When bulk CeOCl (P4/nmm) is measured, the band gap is 3.05 eV (optical). Within PBEsol+SOC, the (100) PbFCl-type CeOCl surface (No. 129) (t_film = 6.0 Å) is found to have a computed electronic band gap of 0.0 eV.
Sc3Zr (No. 123) was studied in DFT (r2SCAN), where its computed electronic band gap equals 0.0 eV.
Within hybrid DFT (HSE06), the (001) surface of GdLuO3 (Pnma) (8.4 Å film) is found to have a computed electronic band gap of 4.4 eV.
the (010) Al2GaP2As surface (No. 44) (t_film = 5.9 Å) was studied in GLLB-SC, where its computed electronic band gap equals 1.2 eV.
Within hybrid DFT (HSE06), Ba3FeTaNbO9 (No. 156) (remark: doubtful) is found to have a computed electronic band gap of 1.9 eV.
Within evGW0@r2SCAN, La2PbO5 (No. 55) is found to have a computed electronic band gap of 2.0 eV.
Within hybrid DFT (HSE06), the (010) Sc6Se2S3 surface (No. 12) (t_film = 16.4 Å) is found to have a computed electronic band gap of 0.0 eV.
RhBiSe (No. 198) was studied in hybrid DFT (HSE06), where its computed electronic band gap equals 0.7 eV.
Within HISS+SOC, LiSiGeAs3 (No. 9) is found to have a computed electronic band gap of 0.7 eV.
Within DFT-LDA, ordered SrNiSn0.5Si0.75Ge0.75 (No. 8) is found to have a computed electronic band gap of 0.0 eV.
Within DFT (PBEsol), a (10-10)-oriented film of Zr6Ga2Al (thickness ≈ 13 Å, indices referred to the ordered cell, Zn substituted for the outermost Ga) is found to have a computed electronic band gap of 0.0 eV.
the (11-20) BaPtZn surface (No. 194) (t_film = 6.6 Å) was studied in DFT (r2SCAN), where its computed electronic band gap equals 0.0 eV.
Within hybrid DFT (HSE06), the (100) CaYSe2F surface (No. 129) (t_film = 7.9 Å) is found to have a computed electronic band gap of 1.8 eV.
Cs2As3 (No. 69) was studied in GW (G₀W₀@r2SCAN), where its computed electronic band gap equals 1.6 eV.
The (10-10) surface of Hf2GaN (P63/mmc) (13.8 Å film) was studied in r2SCAN+SOC, where its computed electronic band gap equals 0.0 eV.
When bulk BaZrO3 (cubic perovskite, Pm-3m) is measured, the band gap is 4.8 eV (powder, UV-visible spectroscopy). the (10-10) BaZrO3 surface (No. 167) (t_film = 5.1 Å) was studied in hybrid DFT (HSE06), where its computed electronic band gap equals 4.1 eV.
A (010)-oriented film of CaPtGa2 (roughly 10 Å in thickness, outermost Ca sites occupied by Eu) was studied in hybrid DFT (HSE06), where its computed electronic band gap equals 0.0 eV.
the (100) TaRuCo2 surface (No. 139) (t_film = 9.2 Å) was studied in hybrid DFT (HSE06), where its computed electronic band gap equals 0.0 eV.
Within HSEsol, the (100) Sc4AsTe3 surface (No. 139) (t_film = 5.7 Å) is found to have a computed electronic band gap of 0.0 eV.
ilmenite-type NaMnCl3 was studied in HSE03, where its computed electronic band gap equals 4.9 eV.
the (010) ordered In0.6Al0.4As0.8Sb0.2 surface (No. 44) (t_film = 6.4 Å) was studied in hybrid DFT (HSE06), where its computed electronic band gap equals 0.4 eV.
Y3PSb2 (I4/mmm) was studied in HLE17, where its computed electronic band gap equals 0.0 eV.
When Pu (Fddd) is measured, the band gap is 0 eV (γ, orthorhombic, metallic, no gap). Within TM, Pu (No. 70) is found to have a computed electronic band gap of 0.0 eV.
Within hybrid DFT (HSE06), the (001) surface of La2AgAs (Cmcm) (8.8 Å film) is found to have a computed electronic band gap of 0.0 eV.
Within DFT (PBEsol), wolframite-type InVO4 (No. 13) is found to have a computed electronic band gap of 1.6 eV.
A 2D sheet of MgMn2Cl6 (No. 12) (thickness 1 layer) was studied in hybrid DFT (HSE06) (remark: not the ground state), where its computed electronic band gap equals 4.8 eV.
Ba2Au3 (No. 166) was studied in HSEsol, where its computed electronic band gap equals 0.0 eV.
Sc2PtNiZn4 (No. 38) was studied in DFT-LDA, where its computed electronic band gap equals 0.0 eV.
The (010) surface of Sc6SeS5 (C2/m) (11.0 Å film) was studied in hybrid DFT (HSE06), where its computed electronic band gap equals 0.0 eV.
TaW4Mo (No. 164) was studied in DFT (PBEsol), where its computed electronic band gap equals 0.0 eV.
Within hybrid DFT (HSE06), the (11-20) Ba2PtSi surface (No. 160) (t_film = 8.6 Å) is found to have a computed electronic band gap of 0.0 eV.
ordered GaSe0.75S0.25 (No. 12) was studied in HSE06+D3(BJ), where its computed electronic band gap equals 2.0 eV.